Computed values

Q: What does HSE06 hybrid DFT give for orthorhombic RbSnBr3 (Pna21)?
A: The calculated lowest direct bandgap is 1.70 eV and the calculated SOC-corrected band gap is 1.49 eV.

Task: estimate the HSE06 hybrid DFT result for cubic MnPdF6 (Fm-3m).
Answer: calculated lowest direct bandgap 3.54 eV and D_calc 3.71 g/cm³

Q: What does HSE06 hybrid DFT give for rhombohedral TlTaO3 (R3m)?
A: The calculated lowest direct bandgap is 2.26 eV.

Task: estimate the r2SCAN meta-GGA result for Ba2Mn2BiAs3 (Imm2).
Answer: calculated lowest direct bandgap 0.08 eV

Task: estimate the HSE06 hybrid DFT result for orthorhombic Cu2OCl2 (Fddd).
Answer: calculated lowest direct bandgap 3.18 eV

Q: What does HSE06 hybrid DFT give for LaB3O6 (C2)?
A: The calculated lowest direct bandgap is 6.66 eV.

Task: estimate the HSE06 hybrid DFT result for monoclinic Ba2TeSe3 (C2).
Answer: calculated lowest direct bandgap 1.64 eV

Q: What does r2SCAN meta-GGA give for Rb4Pb2Ti3O7 (P-1)?
A: The calculated lowest direct bandgap is 0.78 eV.

Task: estimate the HSE06 hybrid DFT result for Rb2NdScSe4 (R3m) (remark: 4f levels left out).
Answer: calculated lowest direct bandgap 3.02 eV

Task: estimate the HSE06 hybrid DFT result for Cu2TiCl6 (P-3).
Answer: calculated lowest direct bandgap 1.97 eV

Task: estimate the HSE06 hybrid DFT result for trigonal ZrOS (P3m1).
Answer: calculated lowest direct bandgap 3.17 eV

Task: estimate the r2SCANh result for Li2BaS2 (I4/mmm).
Answer: calculated lowest direct bandgap 2.98 eV, D_calc 3.53 g/cm³ and decomposition energy ΔEd (compound minus competing phases) 26 meV/atom

Task: estimate the HSE06 hybrid DFT result for tetragonal TlPb2TaSe5 (I4/mcm).
Answer: calculated lowest direct bandgap 0.80 eV

As measured, GaAs0.5Sb0.5 (alloy, F-43m) has a band gap of 0.81 eV.
Task: estimate the r2SCANh result for Ga2SbAs (I-42d).
Answer: calculated lowest direct bandgap 1.11 eV and D_calc 5.48 g/cm³

Task: estimate the r2SCAN+rVV10 result for orthorhombic K2CuCl2F2 (Cmce).
Answer: calculated lowest direct bandgap 1.71 eV

Task: estimate the HSE06 hybrid DFT result for delafossite CuAlO2 (R-3m).
Answer: calculated lowest direct bandgap 3.98 eV

Task: estimate the HSE06 hybrid DFT result for monoclinic RbBiO2 (C2/c).
Answer: calculated lowest direct bandgap 3.06 eV

Task: estimate the HSEsol result for cubic K3SbS4 (I-43m).
Answer: calculated lowest direct bandgap 3.54 eV, calculated SOC-corrected band gap 3.38 eV, D_calc 2.69 g/cm³ and decomposition energy ΔEd (compound minus competing phases) 7 meV/atom

Task: estimate the HSE06 hybrid DFT result for Rb3NaO (P63/mmc).
Answer: calculated lowest direct bandgap 0.84 eV

Task: estimate the r2SCAN+U result for orthorhombic CrMoO4 (Cmmm).
Answer: calculated lowest direct bandgap 0.27 eV

Q: What does HSE06 hybrid DFT give for tetragonal CaGeP2 (I-42d)?
A: The calculated lowest direct bandgap is 2.29 eV.

Q: What does HSE06 hybrid DFT give for RbAuBr3Cl (P21)?
A: The calculated lowest direct bandgap is 2.54 eV.

In experiments on Li3SrMnN3 (R-3), the band gap is 1.11 eV (powder, diffuse reflectance).
Q: What does HSE06 hybrid DFT give for rhombohedral Li3SrMnN3 (R-3)?
A: The calculated lowest direct bandgap is 2.67 eV.

Task: estimate the HSE06 hybrid DFT result for CdSeO3 (Pnma).
Answer: calculated lowest direct bandgap 4.84 eV